Calculated properties

Task: estimate the DFT-PBEsol result for 8H-SiC (uniaxial strain ∥ [0001]: -4.5%).
Answer: volume per atom 10 Å³/atom
In the lab, unstrained SiC (8-layer polytype, P63mc) shows a volume of 10.34 Å³/atom (diffraction).

Task: estimate the LAK result for TaTiAlO6 [P4_2nm].
Answer: theoretical smallest valence-to-conduction band gap at the same k-point 2.590 eV

Q: What does PET-OMat-S (machine-learned potential) give for Al2NiRu [P4/mmm] (biaxially strained by +3% in the (001) plane)?
A: The volume per atom is 13 Å³/atom.

Q: What does DFT (r2SCAN) give for Al2Ga2PAs3 [P-4m2] (biaxially strained by -1% in the (001) plane)?
A: The strain along the (001) plane normal is 0.896 %.